r2SCAN+rVV10 predicts that K3As (P63/mmc) has an enthalpy of formation of -0.47 eV/atom. Experimentally, it has a formation enthalpy of -190 kJ/mol (298 K, thermochemical tables).